DFT results

HSE06 predicts that TaNbMo3 [R3m, rhombohedral] has a lowest Γ-point phonon frequency excluding acoustic modes (imaginary reported as negative) of 172.6 1/cm.
PBEsol gives ordered In1.25Ga0.25Al0.5O3 [P1, triclinic] (+3% biaxial strain in the (100) plane, other dimensions held) a strain-induced change in total energy of 22.41 meV per atom and a mean biaxial stress (tension positive) of 9.491 GPa.
RPA@r²SCAN gives Ca3PN3 [P4/mmm, tetragonal] an enthalpy of formation of -0.7 eV atom⁻¹.
HSE06 gives MgZn3O4 [P-4m2] a theoretical Eg of 2.9 eV. As measured, MgZn3O4 (alloy, P63mc) has a band gap of 3.83 eV (film, optical absorption).
HSE06 predicts that B1 HfC has an electronic density of states near the Fermi level (within about 0.4 eV) of 0.085 states/eV per atom.
MACE-MPA-0 (machine-learned potential) predicts that CdZn2In2O6 [R3m, rhombohedral] (at 5 GPa) (remark: without LO-TO splitting) has a maximum zone-center phonon frequency (no LO-TO splitting) of 660 1/cm.
PET-OMat-S (machine-learned potential) gives In4NAs3 [R3m, rhombohedral] (-0.8% biaxial strain in the (0001) plane) a strain-induced change in total energy of 1.187 meV per atom and a mean biaxial stress (tension positive) of -0.887 GPa.
HSE06 predicts that Cu2GeS3 [Imm2] (-2.25% uniaxial strain along [010]) (remark: doubtful) has a theoretical Eg of 0.7 eV. In experiments on unstrained Cu2GeS3 (Cc), the band gap is 1.65 eV (powder, 295 K, quantum-efficiency edge).
LDA predicts that Zr2NS [P6_3/mmc, hexagonal] (on the lattice of Zr2CS) has an electronic density of states near the Fermi level (within about 0.2 eV) of 0.398 states/eV per atom.
M08-HX gives SrCu2SiS3Se [P1] a theoretical direct band gap of 5.090 eV.
HSE06 gives CaLa2Ir [R-3m] an atomic volume of 38 A^3/atom.
PBEsol predicts that ThOsH6 [R-3m] has an enthalpy of formation of -0.5 eV atom⁻¹.
PET-MAD-S 1.6 (machine-learned potential) gives BaSrZn2SiAl [P3m1, trigonal] a lowest Γ-point phonon frequency excluding acoustic modes (imaginary reported as negative) of 72.11 1/cm.
SOGGA11 predicts that BaSr5Ga6 [Cm, monoclinic] (remark: doubtful) has a formation energy referenced to the R-3m phases of BaGa and SrGa of 2.553 meV per atom.
ωB97X gives BeZn3S4 [R3m, rhombohedral] (remark: doubtful: differences from other cells or methods may come from unequal k-meshes, smearings or other settings) a theoretical direct band gap of 9.074 eV.
rev-vdW-DF2 predicts that fluorite-type SrCl2 [Fm-3m] (-1.6% uniaxial strain along [110]) has a lowest Γ-point phonon frequency excluding acoustic modes (imaginary reported as negative) of 138.6 1/cm.
MS0 predicts that Na2CdThTe4 [P2/m, monoclinic] has a theoretical Eg of 1.1 eV.
HSE06+BSE gives CsBaCO3F [P-6m2, hexagonal] an Eb^exc of the direct-exciton ground state of 1.917 eV and a 589 nm refractive index with excitonic contributions included of 1.665.
r2SCAN gives Zn4S2SeTe [Pm] (+1.6% uniaxial strain along [100]) a strain-induced change in total energy of 2.006 meV per atom and a uniaxial stress (tension positive) of 1.788 GPa.
HSE06+BSE predicts that ecandrewsite (ZnTiO3) has an Eb^exc of the direct-exciton ground state of 0.408 eV, an EX (lowest bright state) of 4.407 eV and a 589 nm refractive index with excitonic contributions included of 2.404.
PBEsol gives ScCu3Ga2O6 [P-3m1, trigonal] a theoretical Eg of 1.0 eV.
MS-PBEl gives ZnGaAlSO3 [P1, triclinic] (remark: doubtful: it includes the strain energy of another functional's geometry) a formation energy referenced to the I-4 phases of ZnGaAlS4 and ZnGaAlO4 of 24.53 meV per atom.
TM gives InNi2Si2 [I4/mmm] an enthalpy of formation of -0.2 eV atom⁻¹.
PET-OMAD-S (machine-learned potential) gives SrAg2S2 [P-3m1, trigonal] an enthalpy of formation of -0.9 eV atom⁻¹.